| compound | space group | case | functional | calculated smallest direct gap [eV] | experiment |
|---|---|---|---|---|---|
| RhAuO2 | R-3m | constrained to the AuCoO2 lattice | HSE06 | 2.825 | - |
| CoSrO6Br | P312 | constrained to the SrCoO6I lattice | r2SCAN | 1.234 | - |
| KPN2 | Fd-3m | - | HSE06 | 3.918 | - |
| Ga4InP3As2 | Imm2 | constrained to the InAl4P3As2 lattice | HSE06 | 1.730 | - |
| TiSiC2 | P-4m2 | - | HSEsol | 1.546 | - |
| Al2Cs2As2S | C2/m | constrained to the Cs2Al2P2S lattice | HSE06 | 2.483 | - |
| Zn3MgS2Te2 | C2 | - | evGW0@r2SCAN | 3.069 | - |
| CdCN2 | I-42d | - | DD-RSH-CAM | 5.533 | - |
| AuSrBaAs | F-43m | constrained to the BaSrAuSb lattice | DD-r2SCANH | 1.366 | - |
| InB4N5 | Imm2 | at 3 GPa | HSE06 | 3.551 | - |
| In2Al3As5 | R3m | - | r2SCAN | 1.239 | - |
| chalcopyrite GaAgTe2 | - | - | HISS | 1.637 | band gap = 1.15 eV |